compound  space group  lab value  method  remark  volume [Å³/atom]
NbWAl  Cmcm  -  PBEsol  -  16.1
VTaC  R3m  -  HSE06  -  12.3
In₅N₂As₃  Imm2  -  r2SCAN  -  22.5
Ge2ZrTiO8  Cmm2  -  PBEsol  -  10.5
CaIr₂O₆  P-31m  -  PBEsol  doubtful  12.8
K₂InBiI₅Br  P1  -  HSE06  -  46.8
HfSnS4  P-3m1  -  r2SCAN+D3(BJ)  -  22.6
TaNi6Si4  P-6m2  -  vdW-DF3-opt2  -  11.9
RbLi2Bi  R3m  -  r2SCAN  -  34.2
LiYSe₂  R3m  -  PET-OMat-S (machine-learned potential)  -  24.4
BaSrNCl  R3m  -  PBEsol+D3(BJ)  -  23.8
rock-salt GaP  Fm-3m  GaP (F-43m): volume 20.24 Å³/atom (diffraction)  GFN1-xTB (tight binding)  -  18.6